CoGdKO3 (Cmcm)
functional: r2SCAN+U
nearest neighbours (Co–O): 1.91 Å
nearest neighbours (Gd–O): 2.31 Å
nearest neighbours (K–O): 2.86 Å

Sc8AsP3Te3 (R-3m)
functional: r²SCAN
electrons per atom (filled shells, Sc 3d): 1.9
band centre from the Fermi level (filled shells, Sc 3d): -2.60 eV
electrons per atom (filled shells, As 4s): 1.6
band centre from the Fermi level (filled shells, As 4s): -11.37 eV
electrons per atom (filled shells, As 4p): 4.1
band centre from the Fermi level (filled shells, As 4p): -3.25 eV

IrRuW2 (Pmma)
functional: r²SCAN
unscreened plasma energy of free electrons: 7.39 eV
least unscreened plasma energy over polarisations: 6.79 eV
lowest plasmon: 10.05 eV
sunlight absorbed by an opaque piece: 35 %
daylight through a 10 nm film: 14 %
width of hyperbolic range: 0.00 eV

PdIr2Mg3GdLa2 (Amm2)
functional: r²SCAN
states at the Fermi level per eV per atom of its element (La 5d): 0.91
states at the Fermi level per eV per atom of its element (La 4f): 0.094
states at the Fermi level per eV per atom of its element (Gd 5d): 0.86
states at the Fermi level per eV per atom of its element (Gd 4f): 0.037
states at the Fermi level per eV per atom of its element (Ir 5d): 0.31
states at the Fermi level per eV per atom of its element (Pd 4d): 0.10

Sn6SbTe3S2 (C2/m)
functional: r2SCAN+rVV10
electrons per atom (filled shells, Sn 5s): 1.8
band centre from the Fermi level (filled shells, Sn 5s): -6.29 eV
electrons per atom (filled shells, Sn 5p): 1.9
electrons per atom (filled shells, Sb 5s): 1.6
band centre from the Fermi level (filled shells, Sb 5s): -9.36 eV
electrons per atom (filled shells, Sb 5p): 3.5

Cs2Cd2AsP (P4mm)
functional: r2SCAN+rVV10
field gradient Vzz (P): -0.58 ×10²¹ V/m²
field gradient's asymmetry (P): 0.00

calcium dialuminate (C2/c)
functional: r²SCAN
electron mass (at 23° from a): 0.43 m_e
electron mass (along b): 0.45 m_e
electron mass (at 23° from the normal to the ab plane): 0.45 m_e

Y2BeO4 (Pnma)
functional: r2SCAN + SOC
valence spin splitting: 0.00 meV
valence spin splitting coefficient α: 0.00 eV Å
conduction spin splitting: 0.00 meV
conduction spin splitting coefficient α: 0.00 eV Å

AgCrOF4 (P-1)
functional: r2SCAN+U
resistivity times mean free path along worst axis: 255 ×10⁻¹⁶ Ω m²
spin polarisation of current: 100 %

SnY3Rb3S8 (R-3m)
functional: r2SCAN+rVV10
mean electron effective mass: 0.38 electron masses

Ga3Rh2La3 (C2/m)
functional: r²SCAN
width of hyperbolic range: 0.00 eV
mean interband ε2 from 800 to 2500 nm: 38

CaCuScSeS2 (Cmcm)
functional: r²SCAN
formation energy: -1.74 eV per atom

Ga3ZnMg2 (Fmmm)
functional: r²SCAN
wavelength (dip in reflectance): 410 nm
reflectance (dip in reflectance): 65 %

Au8Ca3Si3 (C2/m)
functional: r²SCAN
plasma frequency: 4.20 eV
rms Fermi velocity: 6.03 ×10⁵ m/s
resistivity times mean free path: 17.7 ×10⁻¹⁶ Ω m²
lowest plasma frequency: 3.38 eV
highest plasma frequency: 4.85 eV
resistivity times mean free path along best axis: 13.3 ×10⁻¹⁶ Ω m²

BiPtGd (F-43m)
functional: r2SCAN+rVV10
largest spin moment within a sphere: 7.05 μB
experimental value: ordered moment 7.6 μB (half-Heusler (MgAgAs type), for Gd, 0 K, neutron powder diffraction)

ErSCl (Pmmn)
functional: r2SCAN+rVV10
elastic constant (C11): 96.6 GPa
elastic constant (C12): 24.6 GPa
elastic constant (C13): 13.8 GPa
elastic constant (C22): 138 GPa
elastic constant (C23): 9.3 GPa
elastic constant (C33): 28.1 GPa